DFT results

CsAgC2 in P42/mmc by TM → ΔHf 0.43 eV per atom
Sn2Ge3C in P3m1, No. 156 by mBEEF (remark: doubtful: it includes the strain energy of another functional's geometry) → ΔHf 0.43 eV per atom
Rh5Ag in Cmmm by HSE06 → ΔHf 0.21 eV per atom
intermetallic TiTaNbCo in F-43m, No. 216 by rSCAN → ΔHf -0.01 eV per atom
SiBi4Se7 in P-3m1, No. 164 by optB88-vdW → ΔHf -0.28 eV per atom
AlCrNi2C (aluminum chromium nickel carbide) in P4/mmm, No. 123 by HSE06 → ΔHf -0.09 eV per atom
intermetallic Fr2Bi3 in Fmmm, No. 69 by PBEsol → ΔHf -0.25 eV per atom
In2Te3 (indium telluride) in F-43m, No. 216 by vdW-DF-C09 → ΔHf -0.21 eV per atom; vs experimental value: In2Te3 (β, F-43m): formation enthalpy -0.412 eV/atom
intermetallic TiAg in Pm-3m, No. 221 by MACE-MPA-0 (machine-learned potential) → ΔHf 0.13 eV per atom; vs experimental value: TiAg (P4/nmm): formation enthalpy -3.199 kJ/mol (powder, direct synthesis calorimetry)
Hg2Mg3S4Se in I-4m2, No. 119 by PET-MAD-S 1.6 (machine-learned potential) → ΔHf -1.05 eV per atom
intermetallic Ti10Zn8InGa in I4/mmm, No. 139 by PET-MAD-S 1.6 (machine-learned potential) → ΔHf -0.26 eV per atom
Co8InSiAl6 in Fmmm by optPBE-vdW (remark: doubtful: it includes the strain energy of another functional's geometry) → ΔHf -0.42 eV per atom
intermetallic Sc3Fe2Mn6Ni in R-3m, No. 166 by PET-OMat-S (machine-learned potential) → ΔHf -0.14 eV per atom
Sr2YScAu4Zn4 in C2/m by r2SCAN → ΔHf -0.67 eV per atom
V4GaGe in P4/mmm by PBEsol → ΔHf -0.30 eV per atom
Hf5NbC3 (hafnium niobium carbide) in P31m, No. 157 by PET-OMAD-S (machine-learned potential) → ΔHf -0.69 eV per atom
Ti4NiAl5 in P4/mmm by PBEsol → ΔHf -0.47 eV per atom
LaRu12B6 in R-3m by LDA+SOC → ΔHf -0.23 eV per atom
Hf4GaGeB2 in P-6m2, No. 187 by PBEsol → ΔHf -0.54 eV per atom
LaZrCo2Ge2 in P-3m1 by PBEsol → ΔHf -0.70 eV per atom
intermetallic HfMn2Ga4 in Immm, No. 71 by HSE06 (remark: doubtful) → ΔHf -0.20 eV per atom
Ta2Al3Ti2 in R-3m by PBEsol → ΔHf -0.09 eV per atom
BaSr2FeO5 in Immm, spins ferromagnetic by WC (remark: doubtful: it includes the strain energy of another functional's geometry) → ΔHf -2.56 eV per atom
intermetallic YZnAl4 in F-43m, No. 216 by HSE06 (remark: doubtful: it includes the strain energy of another functional's geometry) → ΔHf -0.15 eV per atom
Ca3Ga4Si2 (calcium gallium silicide) in C2/m, No. 12 by PET-OMat-S (machine-learned potential) → ΔHf -0.46 eV per atom
chalcopyrite AgGaTe2 by TM → ΔHf -0.18 eV per atom; vs experimental value: formation enthalpy -140.2 kJ/mol, or -0.3633 eV/atom
LiZrCoPb in P4222 by HSE06 (remark: doubtful: it includes the strain energy of another functional's geometry) → ΔHf -0.17 eV per atom
CaCu2AsSb in P3m1 by optPBE-vdW → ΔHf -0.37 eV per atom
Ca4Ir2RhPtN4 in Fmmm by r2SCAN → ΔHf -0.80 eV per atom
BeMg2Te2Se in Cm, No. 8 by r2SCAN → ΔHf -0.88 eV per atom
Mn2ZrCSi in Cmcm, spins ferromagnetic by r2SCAN → ΔHf -0.50 eV per atom
In2AlSb2As in P3m1, No. 156 by LDA → ΔHf -0.14 eV per atom